First-principles data

C<sub>2</sub>INO (P-1), at 8 gigapascals / PET-OMat-S+D3(BJ) (machine-learned potential) / volume per atom: 14.5 Å^3/atom
V<sub>3</sub>Al (P4/mmm), -1.6% isotropic strain within the (100) plane / r2SCAN-L / volume per atom: 13.6 Å^3/atom
CuNbO<sub>3</sub> (C2/m) / r2SCAN+rVV10+SOC / volume per atom: 13.3 Å^3/atom [experiment: volume 13.54 Å³/atom (diffraction)]
Ta4GeSi7 (P4mm) / DFT-HSE06 / volume per atom: 14.7 Å^3/atom
InGaNSb (Pmn21) / optPBE-vdW / volume per atom: 22.3 Å^3/atom
La4O (Pm-3m) / DFT-HSE06 / volume per atom: 28.5 Å^3/atom
MoRh (P4/mmm) / DFT-r2SCAN / volume per atom: 14.5 Å^3/atom
ordered Ga<sub>0.875</sub>Al<sub>0.125</sub>Se (P3m1) / rVV10 / volume per atom: 25.7 Å^3/atom
In<sub>2</sub>AlPSb<sub>2</sub> (Cm), at 2 gigapascals / DFT-r2SCAN / volume per atom: 28.8 Å^3/atom
calcite-type InBO<sub>3</sub> / DFT-HSE06 / volume per atom: 10.5 Å^3/atom [experiment: volume 10.36 Å³/atom (296 K, diffraction)]
Zr<sub>2</sub>MoAu (P4/mmm) / DFT-HSE06 / volume per atom: 19.1 Å^3/atom
K<sub>3</sub>Cl<sub>2</sub>Br (P-3m1) / DFT-HSE06 / volume per atom: 33.6 Å^3/atom
MgScNO (P4/mmm), at 12 gigapascals / DFT-r2SCAN / volume per atom: 10.0 Å^3/atom
LiNbO3-type ZnTiO<sub>3</sub> (R3c), -4.5% uniaxial deformation along [0001] / rigid-ion Morse (force field) / volume per atom: 9.9 Å^3/atom
Si<sub>2</sub>CGe (Fmm2), -2.4% uniaxial deformation along [001] / DFT-PBEsol / volume per atom: 16.1 Å^3/atom
double perovskite Sr2AlTaO6 (Fm-3m), -2.4% uniaxial strain along [001] / ωB97X / volume per atom: 11.9 Å^3/atom
GaAl<sub>2</sub>BP<sub>4</sub> (Pm) / optPBE-vdW / volume per atom: 18.5 Å^3/atom
Be<sub>2</sub>ZnHgS<sub>4</sub> (P-42m) / PET-OMAD-S (machine-learned potential) / volume per atom: 17.8 Å^3/atom
ordered Mg<sub>0.25</sub>Cd<sub>1.75</sub>C (P-43m) / HISS / volume per atom: 15.7 Å^3/atom
BaS<sub>2</sub> (Immm) / WC / volume per atom: 29.4 Å^3/atom [experiment: BaS2 (C2/c): volume 29.04 Å³/atom (diffraction)]
delafossite CuFeO<sub>2</sub> (R-3m) / HISS / volume per atom: 11.3 Å^3/atom [experiment: volume 11.41 Å³/atom (diffraction)]
YTi2Ru3 (P4/mmm) / DFT-PBEsol / volume per atom: 15.6 Å^3/atom
AgPtNiZn (I-4m2) / DFT-PBEsol / volume per atom: 13.8 Å^3/atom
LuSb2O4Cl (P4/mmm) / DFT (LDA) / volume per atom: 14.4 Å^3/atom
Hg<sub>6</sub>SeTe<sub>5</sub> (Pmm2) / r2SCAN+rVV10 / volume per atom: 33.7 Å^3/atom
BaRu<sub>2</sub>SiP (I4mm) / PET-OMat-S (machine-learned potential) / volume per atom: 20.6 Å^3/atom
2H-SiC (P63mc) / rSCAN / volume per atom: 10.3 Å^3/atom [experiment: volume 10.34 Å³/atom (diffraction)]
LiMgLaPd<sub>2</sub> (I-4m2), +1.6% uniaxial deformation along [100] / DFT-r2SCAN / volume per atom: 20.6 Å^3/atom
beta-GaN / DFT-r2SCAN / volume per atom: 11.4 Å^3/atom [experiment: GaN (P63mc): volume 11.52 Å³/atom (diffraction)]
MoPdGe (P-62m) / DFT-r2SCAN / volume per atom: 15.1 Å^3/atom
AcSCl (F-43m), +0.5% isotropic strain within the (111) plane / DFT-r2SCAN / volume per atom: 29.4 Å^3/atom
InAl<sub>4</sub>SbAs<sub>4</sub> (Imm2), at 6 gigapascals / DFT-r2SCAN / volume per atom: 23.2 Å^3/atom